DFT results

DFT (PBEsol) run on cubic Cu₂O (cuprous oxide) (Pn-3m, No. 224), +1.2% biaxial strain in the (001) plane finished: volume = 12.6 Å³ per atom; vs experimental value: unstrained Cu2O (Pn-3m): volume = 12.97 Å³/atom (diffraction)